When unstrained MgTe (P63mc) is measured, the volume is 32.42 Å³/atom (diffraction). With MACE-MPA-0 (machine-learned potential), we obtain for B8 magnesium telluride ((11-20) plane strained biaxially by -1.5%) an average volume per atom of 26.1 Å3/atom.
With r²SCAN0, we obtain for As2BaSr2 (space group No. 164) an average volume per atom of 36.4 Å3/atom.
Calculations on AlBN2 (space group No. 160) (at p = 6 GPa) with M06-SX yield a theoretical E_gap of 4.48 eV.
With r²SCAN, we obtain for MgPb2Se3 (space group No. 164) ((0001) plane strained biaxially by -2.4%) an electron effective mass of 0.25 m_e.
Calculations on N4Ta3W (space group No. 187) with rMS-RPBEl yield an electronic DOS in a window of about ±0.4 eV centered on the Fermi energy of 0.299 states/eV per atom.
With r²SCAN, we obtain for CdAlAsSe (space group R3m) (-3% biaxial strain in the (0001) plane) a cell length a of 3.997 Å, a unit cell dimension c of 21.13 Å, a density of 4.998 g/cc, a nearest-neighbor distance averaged over all atoms of 2.461 Å, a shortest Se nearest-neighbour distance of 2.411 Å and a longest Se bond length in the first coordination shell of 2.631 Å.
Calculations on Cl3H3S2SeZr3 (space group No. 8) with MVS yield a theoretical E_gap of 2.47 eV.
With PBEsol, we obtain for NiPtScSn (space group No. 216) a minimum optical phonon frequency ω_min at the Γ point (imaginary modes negative) of 53.80 1/cm.
In the lab, unstrained InP (zincblende, F-43m) shows a thermal conductivity of 68 W/(m K) (298 K). With r²SCAN, we obtain for cubic indium phosphide (space group No. 216) (sheared by +2.4% between the [110] and [001] axes) (remark: doubtful) an average lattice thermal conductivity at room temperature of 69.02 W m-1 K-1 and a κ_l,avg (300 K, no isotope scattering) of 69.71 W m-1 K-1.
Calculations on AlGa2PSb2 (space group No. 156) with HSE06 yield an elastic constant C44 of 33.53 GPa, a ν_VRH of 0.245, an estimated Vickers hardness (empirical correlation) of 5.679 GPa, a longitudinal wave speed c_L in a polycrystal of 4.886 km s⁻¹, a transverse wave speed c_T in a polycrystalline solid of 2.839 km s⁻¹ and a Debye characteristic temperature from elastic data of 315.9 K.
Calculations on Co4Ir2Ni3 (space group No. 12) with PBEsol+SOC yield a theoretical E_gap of 0.00 eV.
With MACE-MPA-0 (machine-learned potential), we obtain for NaSr2AcTe2Se2 (space group P2/m) an average volume per atom of 34.1 Å3/atom.
With SevenNet-0 (machine-learned potential), we obtain for AuLuOS (space group No. 67) (remark: without LO-TO splitting) a highest Γ-point phonon frequency of 498 1/cm.
Experiment gives Ag2O3 (Fdd2) a = 10.49, b = 12.869, c = 3.664 Å (diffraction, on the paper's own axes) and a density of 7.084 g/cm³. Calculations on Ag2O3 (silver(III) oxide) (space group No. 43) with HSE06 yield a cell length a of 10.43 Å, a cell length b of 12.74 Å, a unit cell dimension c of 3.819 Å, a density of 6.901 g/cc, a nearest-neighbor distance averaged over all atoms of 1.958 Å and a shortest Ag nearest-neighbour distance of 1.935 Å.
With LDA, we obtain for Hf2Pb (space group I4/mcm) an electronic DOS in a window of about ±0.2 eV centered on the Fermi energy of 0.407 states/eV per atom.
With PBEsol, we obtain for CuLiMgS4Sn (space group No. 82) ((001) plane strained biaxially by +2%) a strain energy per atom of 2.858 meV atom⁻¹ and a direction-averaged in-plane stress σ_ip (positive for tension) of 1.076 GPa.
Calculations on AlGaMgS2SeTe (space group No. 1) with LDA (remark: doubtful: it includes the strain energy of another functional's geometry) yield a ΔE_mix vs. P1 MgGaAlSe3Te and P1 MgGaAlS3Te of 1.296 meV atom⁻¹.
With HSE06, we obtain for CuIO6Sr (space group No. 149) a largest atomic spin magnetic moment of 1.096 μB.
With WC, we obtain for F6RhZn (space group No. 148) a magnetic moment per atom of 0.12 μB/atom.
Calculations on Ba2Cu3O5 (space group No. 65) with MACE-MPA-0 (machine-learned potential) yield a modulus of rigidity (Hill average) of 46.08 GPa, a modulus of elasticity (Hill average) of 118.1 GPa, a ν_VRH of 0.281, a longitudinal wave speed c_L in a polycrystal of 5.097 km s⁻¹, a transverse wave speed c_T in a polycrystalline solid of 2.812 km s⁻¹ and a Debye characteristic temperature from elastic data of 373.9 K.
Calculations on PdV5 (space group No. 65) with PET-OMAD-S (machine-learned potential) yield a ΔH_f of -0.10 eV atom⁻¹.
Calculations on BiI2O2Y (space group No. 99) ((001) plane strained biaxially by +3%) with rVV10 yield a strain energy per atom of 16.66 meV atom⁻¹ and a direction-averaged in-plane stress σ_ip (positive for tension) of 3.439 GPa.
With PBEsol, we obtain for NaBiTi2O6 (bismuth sodium titanate) (space group No. 146) a minimum optical phonon frequency ω_min at the Γ point (imaginary modes negative) of 101.2 1/cm.
With PBEsol, we obtain for In7NP3As3 (space group R3m) a modulus of rigidity (Hill average) of 27.21 GPa, a modulus of elasticity (Hill average) of 71.57 GPa, an elastic constant C11 of 102.9 GPa, an elastic constant C12 of 47.52 GPa, an elastic constant C13 of 39.60 GPa and an elastic constant C33 of 122.7 GPa.